At the r2SCAN level, BaTa2O6 in P-31m (remark: without LO-TO splitting) shows a top optical phonon of 773 cm-1. At the a search for surface states (r2SCAN) level, Cu2CdSnSe2S2 in C2 shows a calculated reach of empty surface states into the gap of 0.00 eV, a calculated reach of filled surface states into the gap of 0.00 eV and a calculated part of the gap that surface states fill of 0.00 eV. According to r2SCAN, Ba3Ni in Cmmm has a volume of 49 Å³/atom. According to r2SCAN+rVV10, Ba2InGaO5 in Imma has a volume of 16 Å³/atom. At the HSE06 level, AgAl3As2Se2 in P-4m2 shows a calculated least direct gap of 2.12 eV. At the r2SCAN level, the (02-21) surface of Zr2Mn3Ir in R-3m shows a surface energy of 2.0 J/m2. At the r2SCAN+U level, ordered Ba1.75Ca0.25NbVO6 in Cm shows a shear modulus of 100 GPa and a Young's modulus of 249 GPa. At the an optimally tuned hybrid (PBE-based) level, tetragonal TlInTe2 in I4/mcm shows a tuned share of exact exchange at short range of 25.4 % and a spread of the Wannier function that it's tuned on of 5.61 Å². At the r2SCAN level, the (10-1) face of Ba5SrO6 in C2/m shows a surface energy of 0.4 J/m2. At the HSE06 level, Ag2ZnSiS4 in Pc (carriers: electrons) shows a least vertical distance from the electrons' band to the next, near its edge, in HSE06, up to 5 eV of 1.10 eV. At the r2SCAN level, 4H-BaRhO3 in P63/mmc shows a density of 6.95 g/cm³, an energy above competing phases of 15 meV/atom, a cohesive energy of 5.05 eV/atom and a states at Fermi level of 0.49 per eV per atom. At the r2SCAN level, Ta3Al2C in P4132 shows an energy of the cheapest swap of two unlike atoms of 2.68 eV. According to r2SCAN, a neutral Pt vacancy in Sc2PtGe in Amm2 (Pt-rich) has a defect formation energy of 2.7 eV. According to r2SCAN+rVV10, a neutral Se vacancy (V_Se) in TlBiSe2 in R-3m (under selenium-rich conditions) has a defect formation energy of 2.1 eV. According to r2SCAN, Pd4Cu3Ga2 in I4/mmm has a volume of 13 Å³/atom. According to r2SCAN, ZrTi2O6 in P-31m has an energy of formation of -3.4 eV/atom. At the r2SCAN+U level, LiTiVO4 in P43 shows a volume of 10 Å³/atom. According to the study of a defect in HSE06 (with r2SCAN+rVV10's lattice and size correction), a Fe interstitial (Fe_i) in ordered Mg0.25Cd0.75Te in P-43m has a defect's deepest level by HSE06, from the nearer band edge of 0.96 eV. At the r2SCAN+rVV10 level, Cs2AgNbTe4 in Fddd shows an energy of formation of -0.8 eV/atom. According to r2SCAN, MnFe6Ga6 in Immm has an elongation of the equilibrium shape of 1.045, a flatness of the equilibrium shape of 1.01, a share of the equilibrium shape on its main form of face of 24 %, a mean surface energy of the equilibrium shape of 1.72 J/m², a formation energy of a 5 nm particle of 0.039 eV per atom and a sphericity of the equilibrium shape of 0.95. At the HSE06 level, Na2BrCl in P4/mmm shows a calculated band gap of 5.9 eV. According to r2SCAN+rVV10, the (100) face of double perovskite Ba2TmNbO6 (remark: 4f levels left out) has a semilocal electron affinity of 1.49 eV and a semilocal ionisation energy of 5.03 eV. At the r2SCAN+rVV10 level, the (001) face of Te17Se12 in P1 (remark: may be polar) shows a surface energy of 0.2 J/m2. According to r2SCAN+rVV10, wurtz-stannite Ag2CdGeS4 has a density-of-states mass of the electrons of 0.17 mₑ, a density-of-states mass of the holes of 1.24 mₑ, an electrons' least distance to the next band, among the states near their edge of 1.10 eV, an electron mass in the lightest direction of 0.17 mₑ, an electron mass in the heaviest direction of 0.19 mₑ and a distance from the electrons' edge to the other spin's of 0.00 eV. In the lab, BaYAgSe3 (Cmcm) shows a volume of 26.36 Å³/atom (diffraction). According to r2SCAN+rVV10, BaYAgSe3 in Cmcm has a volume of 27 Å³/atom. According to r2SCAN, a P interstitial (P_i) in Sc2Zr3N4 in P-3m1 has a binding energy of one added P atom of 1.61 eV, a volume that one added P atom takes up of 14.7 Å³ and a change of the cell's net moment with one P atom added of -3.7 μB. According to r2SCAN+rVV10, a neutral Sb vacancy (V_Sb) in SbO(PO4) in C2/c (under antimony-rich conditions) has a defect formation energy of 11.5 eV. According to the study of doping limits (r2SCAN+rVV10, against HSE06's band edges), CdGa4Sb4Se in R3m has a n-type doping limit below the conduction-band bottom of -0.042 eV and a p-type doping limit above the valence-band top of -0.46 eV. At the HSE06, as a correction to r2SCAN+rVV10 level, the (001) face of Ge4Se9 in Pca21 (remark: from the mean of two unlike faces) shows an ionisation energy by HSE06 at the most stable face of 6.09 eV and an electron affinity by HSE06 of 3.87 eV. Experimentally, Sb2Se2S (alloy, Pnma) has a band gap of 1.25 eV (nanostructure, optical absorption). According to DD-RSH-CAM with spin-orbit coupling, Sb2Se2S in Pnma has a calculated band gap of 1.5 eV. According to r2SCANh, KCu2NbS4 in Ama2 has a calculated least direct gap of 2.67 eV, a density of 3.39 g/cm³ and an energy above competing phases of -6 meV/atom. According to HSE06, ordered Sr0.5Ca0.5TiO3 in Cmcm has a calculated band gap of 3.6 eV.